Computed values

At the PBE level, O6PbSnZr2 (space group Pmm2) shows a mean electron mass of 0.35 m_e. At the PBE level, AlCu (space group P63/mmc) shows a lowest optical phonon at the zone centre (negative if imaginary) of 146.5 cm⁻¹. At the PBEsol level, Mg10SSe8Te (space group Cm) shows an energy of formation of -1.19 eV/atom. At the r2SCAN level, AlGaP2 (space group Cm) (uniaxially strained by +1.2% along [010]) shows a volume of 20.5 Å³/atom. At the r2SCAN level, CoNi2PdSi8 (space group Cm) (pressure: 1.5 GPa) shows a longest distance from Si to its first shell of neighbours of 2.936 Å and a change in volume of -0.886 %. According to PBEsol, GeO8SiZr2 (space group P3) (uniaxially strained by -0.75% along [11-20]) has a hole mass (harmonic mean over directions) of 2.181 m_e, an energy relative to the unstrained cell of 0.260 meV/atom and a uniaxial stress, positive in tension of -0.350 GPa. According to LDA, BN (space group P-6m2) (+3% biaxial strain in the (0001) plane) has an energy relative to the unstrained cell of 51.27 meV/atom and a mean in-plane stress, positive in tension of 30.13 GPa. In experiments on Pd (Fm-3m), the volume is 14.71 Å³/atom (diffraction). At the r2SCAN level, Pd (space group Fm-3m) shows a volume of 15.1 Å³/atom. According to r2SCAN, Co3Cu3NiZn (space group P-6m2) has a density of states within about 0.2 eV of the Fermi level of 0.673 states/eV per atom, a spin polarisation near the Fermi level of -51.05 % and a largest spin moment on one atom of 1.810 μB. According to PBEsol, LaAlSc2O6 (space group P-3m1) has a volume of 12.9 Å³/atom. According to WC, HfSn (space group P213) has a density of states within about 0.2 eV of the Fermi level of 0.840 states/eV per atom. According to PET-MAD-S 1.6 (machine-learned potential), Al2Ga2NP3 (space group Cm) has a volume of 17.5 Å³/atom.